Computed values

rock-salt SrO (Fm-3m), +2.4% biaxial strain in the (110) plane by DFT-PBEsol (remark: without LO-TO splitting) → highest optical phonon frequency at Γ 201 cm^-1 [experimental value: unstrained SrO (Fm-3m): highest zone-centre phonon 227 cm⁻¹ (infrared dielectric response)]